crystal & symmetry & system & theory & remark & result & measured \\
\hline
monoclinic Ag5Mg4PdPt2 & Cm & - & DFT-PBEsol & - & density of states within about 0.4 eV of the Fermi energy 0.316 states/eV per atom; excess enthalpy over a mechanical mixture of Cmmm Mg2PtPd3 and Cmmm Mg2PtAg3 -6.551 meV atom⁻¹ & - \\
BaSrZnAl & R3m & neutral Sr vacancy, 28-atom cell, from the pure elements & DFT (r2SCAN) & - & E_f 2.05 eV & - \\
TiVO4 & I41md & - & hybrid DFT (HSE06) & doubtful: it includes the strain energy of another functional's geometry & heat of formation -2.90 eV/atom & - \\
trigonal BaSn2SrZn2 & P-3m1 & (11-20) surface, 6.9 Å thick film & optPBE-vdW & - & density of states within about 0.2 eV of the Fermi energy 0.563 states/eV per atom & - \\
Ba2CaSeO6 & Fm-3m & (110) surface, 11.5 Å film & DFT (r2SCAN) & - & EA 2.78 eV & - \\
BaMnCO3F2 & P63/m & - & DFT (r2SCAN) & - & calculated width of the largest electronic gap close to E_F 3.406 eV; calculated energy gap between occupied and unoccupied states 3.406 eV & - \\
RbSnInCl6 & P312 & - & PET-OMAD-S (machine-learned potential) & - & C44 5.75 GPa; ν_H 0.376; v_L (polycrystal) 2.480 km s⁻¹; transverse sound velocity v_t of the polycrystalline aggregate 1.104 km s⁻¹; Θ_D (elastic) 115.5 K & - \\
Ca2RhIn3 & R-3m & Zr substituting for Ca, 1 in 8 & DFT (r2SCAN) & - & cell length a 5.883 Å; c 13.74 Å; average nearest-neighbor distance at the 16-coordinate dopant site 3.375 Å; volume change per atom -1.656 % & - \\
monoclinic Pt2SSe5Ta & Cm & - & rVV10 & - & density of states within about 0.2 eV of the Fermi energy 0.507 states/eV per atom & - \\
tetragonal ordered In0.5Al0.5P & I-42d & Zn replacing In, 1 of 8 replaced & hybrid DFT (HSE06) & - & calculated width of the largest electronic gap close to E_F 2.348 eV; calculated energy gap between occupied and unoccupied states 0.000 eV & In0.5Al0.5P (alloy, F-43m): smallest direct gap 2.69 eV (film, 5 K) \\
cubic CoTi2 & Fd-3m & Mg replacing Ti (6-fold site), 1 of 16 replaced & DFT-PBEsol & - & energy of substitution 1.19 eV & - \\
hexagonal Co3Zn & P-6m2 & Ni replacing Co (next to 12 Co), 3.7% Ni-doped & DFT-PBEsol & - & density of states within about 0.4 eV of the Fermi energy 0.941 states/eV per atom; spin polarisation of the electronic states near the Fermi level -38.67 %; M_tot per cell 37.17 μB; maximum site-projected spin moment 1.582 μB & - \\
tetragonal Cu4In2MnTi & P4/mmm & - & PBEsol+DMFT & - & maximum long-time d-shell magnetic moment in the paramagnetic phase 3.567 μB; max. d-shell μ_inst 3.690 μB & - \\
cubic Cr2Ti & Fd-3m & vanadium replacing Ti, 1 of 8 replaced & r²SCAN+SOC & - & density of states within about 0.4 eV of the Fermi energy 0.573 states/eV per atom & - \\
orthorhombic AgCl3Na2 & Fmmm & - & M06-SX & - & calculated E_g 3.83 eV & - \\
orthorhombic Al3Cu2NiSc2Zr & Amm2 & - & hybrid DFT (HSE06) & - & density of states within about 0.4 eV of the Fermi energy 0.495 states/eV per atom & - \\